When AcMgTl (space group P6_3mc, no. 186) is calculated with PBE, the magnetic moment per atom is 0.00 μB/atom.
When Sr3Nb2O8 (space group R-3m) is calculated with PBE, the magnetic moment per atom is 0.00 μB/atom.
When Li2TiO3 (lithium metatitanate) (space group C2/m, no. 12) is calculated with PBE, the magnetic moment per atom is 0.00 μB/atom.
When Ta5W4Sn (space group R-3m) is calculated with r2SCAN, the magnetic moment per atom is 0.00 μB/atom.
We ran r2SCAN on CsIr4B4 (space group P4_2/n, no. 86) and found that its magnetic moment per atom is 0.00 μB/atom.
When Ba2NI (space group R-3m, no. 166) is calculated with PBE, the magnetic moment per atom is 0.00 μB/atom.
We ran r2SCAN+rVV10 on Sb2S3 (antimony trisulfide) (space group P2_1, no. 4) and found that its magnetic moment per atom is 0.00 μB/atom.
When Ru2NbSn (space group Fm-3m) is calculated with PBEsol, the magnetic moment per atom is 0.00 μB/atom.
We ran PBE on Sc2Ti3Si3 (space group P63/mcm) and found that its magnetic moment per atom is 0.00 μB/atom.
When ReTcCl8 (space group P2, no. 3) is calculated with r2SCAN+rVV10, the magnetic moment per atom is 0.00 μB/atom.
We ran r2SCAN on CsFeO2 (space group P2_12_12_1, no. 19) and found that its magnetic moment per atom is 0.00 μB/atom.
When RbNd2CuS4 (space group Cmcm) is calculated with PBE (remark: 4f moments left out), the magnetic moment per atom is 0.00 μB/atom.
When MgFe2F6 (space group C2/m, no. 12) is calculated with PBE, the magnetic moment per atom is 0.00 μB/atom.
When ordered Zr0.2Ti0.8N (space group I4/m, no. 87) is calculated with r2SCAN, the magnetic moment per atom is 0.00 μB/atom.
When Ba2Mn3CoAs4 (space group P4_2/nnm, no. 134) is calculated with r2SCAN, the magnetic moment per atom is 0.00 μB/atom.
We ran r2SCAN on ordered Zr0.5Ti0.5Fe2 (space group P-3m1, no. 164) and found that its magnetic moment per atom is 1.18 μB/atom.
When fluorite thorium dioxide is calculated with r2SCAN, the magnetic moment per atom is 0.00 μB/atom.
We ran r2SCAN+rVV10 on KGeCl5 (space group P4/m, no. 83) and found that its magnetic moment per atom is 0.00 μB/atom.
When Na2CdGe2S6 (space group Fdd2) is calculated with r2SCAN+rVV10, the magnetic moment per atom is 0.00 μB/atom.
When VTcBr6 (space group P-31m, no. 162) is calculated with r2SCAN+U+rVV10, the magnetic moment per atom is 0.75 μB/atom.
We ran r2SCAN on Na2BiAuO4 (space group P-1, no. 2) and found that its magnetic moment per atom is 0.00 μB/atom.
When Li11BiO8 (space group C2/c, no. 15) is calculated with r2SCAN, the magnetic moment per atom is 0.00 μB/atom.
We ran optB86b-vdW on Pd3Se4Cl2 (space group C2/m) and found that its magnetic moment per atom is 0.00 μB/atom.
When MgPb2As2 (space group R-3m, no. 166) is calculated with r2SCAN+rVV10, the magnetic moment per atom is 0.00 μB/atom.
We ran r2SCAN on CrAlGe (space group Fdd2) and found that its magnetic moment per atom is 0.00 μB/atom. Experimentally, CrAlGe (TiSi2 type, Fddd) has a saturation moment per atom of 0.137 μB (5 K, spontaneous moment).
When K3OCl (space group R-3) is calculated with r2SCAN, the magnetic moment per atom is 0.00 μB/atom.
We ran r2SCAN on MnFeCoSi (space group P4_2/mmc, no. 131) and found that its magnetic moment per atom is 1.00 μB/atom. When MnFeCoSi (quaternary Heusler, Y-type (LiMgPdSn), F-43m) is measured, the saturation moment per atom is 0.925 μB.
When Cs2FeO4 (space group P21/m) is calculated with PBE, the magnetic moment per atom is 0.00 μB/atom.
When LaAg2 (space group Imma) is calculated with PBE, the magnetic moment per atom is 0.00 μB/atom.
When Li3H(NH2)2 (space group P1, no. 1) is calculated with r2SCAN, the magnetic moment per atom is 0.00 μB/atom.
When zinc-blende AlAs (space group F-43m) is calculated with HSE06, the magnetic moment per atom is 0.00 μB/atom.
When Ca2Cu3O4Cl2 (space group I4/mmm, no. 139) is calculated with r2SCAN (remark: the magnetic order is undecided), the magnetic moment per atom is 0.09 μB/atom.